{"formula": "CsCl-type NaI", "xc": "PBE", "volume [Å³/atom]": 33.5, "expt.": "NaI (Fm-3m): volume 33.90 Å³/atom (diffraction)"}
{"formula": "CaMnO3", "sg": "I4/mcm", "xc": "vdW-DF-cx", "remark": "doubtful: it includes the strain energy of another functional's geometry", "heat of formation [eV per atom]": -2.59, "expt.": "CaMnO3 (Pnma): formation enthalpy -1238 kJ/mol (powder)"}
{"formula": "PbFeTaO5", "sg": "C2/c", "xc": "PBE+U", "net magnetization [μB/atom]": 0.00}
{"formula": "B1 LaSb", "xc": "PBE", "volume [Å³/atom]": 35.1, "expt.": "volume 34.17 Å³/atom (diffraction)"}
{"formula": "monoclinic GaInCu2O4", "sg": "C2/m", "case": "at 7.5 GPa", "xc": "PBEsol", "volume [Å³/atom]": 11.7}
{"formula": "trigonal Ga3InTe4", "sg": "P3m1", "xc": "PBE+D3(BJ)", "volume [Å³/atom]": 31.1}
{"formula": "monoclinic MoPAs", "sg": "Cm", "case": "+2.4% strain applied along the [100] axis", "xc": "SevenNet-0 (machine-learned potential)", "strain energy Es [meV/atom]": 3.190, "uniaxial tensile stress (negative in compression) [GPa]": 2.597}
{"formula": "Ruddlesden-Popper Sr2SnO4", "sg": "I4/mmm", "case": "+1.2% biaxial strain in the (100) plane", "xc": "PBEsol", "conduction-band effective mass [mₑ]": 0.34}
{"formula": "1T-SnSe2", "sg": "P-3m1", "case": "-2.25% strain applied along the [0001] axis", "xc": "MACE-MPA-0+D3(BJ) (machine-learned potential)", "softest optical mode frequency at q = 0 (negative if unstable) [cm-1]": 119.9}
{"formula": "cubic Ga2V3N", "sg": "P4_132", "xc": "PBEsol", "heat of formation [eV per atom]": -0.71}
{"formula": "hexagonal AuNaSe", "sg": "P6_3/mmc", "xc": "PET-MAD-S 1.6 (machine-learned potential)", "remark": "doubtful: the cell is unstable against strain in DFT", "bulk modulus [GPa]": 41}
{"formula": "purple gold (Al2Au)", "xc": "LDA", "C44 [GPa]": 55.02, "Poisson's ratio (Voigt–Reuss–Hill average)": 0.339, "polycrystalline longitudinal sound velocity [km/s]": 4.841, "transverse sound velocity vt of the polycrystalline aggregate [km/s]": 2.392, "θD^el [K]": 306.6, "expt.": "Debye temperature 297 K (CaF2 type, calorimetric, from 1.4-4.2 K heat capacity, low-temperature calorimetry)"}
{"formula": "monoclinic Ni6PtRuSi8", "sg": "Pm", "xc": "LDA", "N(E) within ~0.4 eV of EF [states/eV per atom]": 0.308}
{"formula": "orthorhombic SnZnCdO4", "sg": "Pmc2_1", "case": "at 4 GPa", "xc": "PBE", "remark": "doubtful", "hole effective mass (harmonic mean over directions) [mₑ]": 2.330}
{"formula": "trigonal Bi2Sc2AsCl", "sg": "P3m1", "xc": "PBE+D3(BJ)", "N(E) within ~0.4 eV of EF [states/eV per atom]": 0.715}
{"formula": "hexagonal Hg6VMg", "sg": "P-6m2", "xc": "PBE", "N(E) within ~0.2 eV of EF [states/eV per atom]": 0.649, "degree of spin polarisation around EF [%]": 39.86, "largest local magnetic moment (spin contribution) [μ_B]": 2.863}
{"formula": "K2CaC2O6", "sg": "R-3m", "case": "-0.5% biaxial strain in the (0001) plane", "xc": "HSE06@PBE", "theoretical minimum direct band gap [eV]": 6.156}
{"formula": "orthorhombic NiCoGeSi", "sg": "Pmc2_1", "case": "-4.5% strain applied along the [100] axis", "xc": "PBEsol", "lattice constant a [Å]": 3.082, "cell length b [Å]": 5.896, "lattice parameter c [Å]": 5.337, "D_calc [g/cc]": 7.478, "mean distance to the closest neighbouring atom [Å]": 2.285, "shortest Co–neighbor distance in the first coordination shell [Å]": 2.294}
{"formula": "NiCO3", "sg": "R-3c", "case": "spins ferromagnetic", "xc": "r2SCAN", "lattice constant a [Å]": 4.598, "lattice parameter c [Å]": 14.61, "D_calc [g/cc]": 4.421, "mean distance to the closest neighbouring atom [Å]": 1.444, "expt.": "NiCO3 (R-3c): a = 4.612, c = 14.735 Å (diffraction); NiCO3 (calcite type, R-3c): density 4.39 g/cm³"}
{"formula": "monoclinic Ru3WO8", "sg": "C2/m", "xc": "PET-OMAD-S (machine-learned potential)", "bulk modulus [GPa]": 262}
{"formula": "orthorhombic Fe3Pd", "sg": "Cmmm", "xc": "LDA", "N(E) within ~0.2 eV of EF [states/eV per atom]": 1.069, "average Fermi velocity [10⁵ m/s]": 2.409, "degree of spin polarisation around EF [%]": -65.10, "largest local magnetic moment (spin contribution) [μ_B]": 2.659}
{"formula": "trigonal Zn8S7Se", "sg": "P3m1", "case": "at 5 GPa", "xc": "PBEsol", "theoretical minimum direct band gap [eV]": 1.772}
{"formula": "orthorhombic TaTiGe2", "sg": "Pmm2", "case": "+2% isotropic strain within the (100) plane", "xc": "PBE", "N(E) within ~0.2 eV of EF [states/eV per atom]": 0.450, "average Fermi velocity [10⁵ m/s]": 5.736}
{"formula": "Si", "xc": "PBEsol", "theoretical minimum direct band gap [eV]": 2.517, "expt.": "smallest direct gap 3.4 eV (298 K, at Γ)"}
{"formula": "HfZrP2Br2", "case": "sheet", "xc": "PBEsol", "theoretical minimum direct band gap [eV]": 2.059}
{"formula": "orthorhombic V3NbO8", "sg": "Cmmm", "xc": "MACE-MPA-0 (machine-learned potential)", "bulk modulus [GPa]": 194}
{"formula": "trigonal Sc2YLaO6", "sg": "P-3m1", "case": "+2% isotropic strain within the (10-10) plane", "xc": "MACE-MPA-0 (machine-learned potential)", "strain energy Es [meV/atom]": 7.146, "mean in-plane stress (negative in compression) [GPa]": 3.852}
{"formula": "cubic AgNi3N", "sg": "Pm-3m", "xc": "rVV10", "N(E) within ~0.4 eV of EF [states/eV per atom]": 0.903}
{"formula": "LaPd5", "sg": "P6/mmm", "case": "on the lattice of LaCo5", "xc": "r2SCAN", "theoretical energy band gap [eV]": 0.00}
{"formula": "trigonal AlNbN2", "sg": "P-3m1", "case": "+1.2% isotropic strain within the (0001) plane", "xc": "r2SCAN", "volume [Å³/atom]": 9.8}
{"formula": "InTe", "case": "2D form", "xc": "PBE", "E_vac − E_CBM [eV]": 4.09}
{"formula": "monoclinic RuTiW2O8", "sg": "Pm", "case": "+0.5% isotropic strain within the (001) plane", "xc": "PBE", "N(E) within ~0.4 eV of EF [states/eV per atom]": 0.422, "strain energy Es [meV/atom]": 0.507, "mean in-plane stress (negative in compression) [GPa]": 1.357}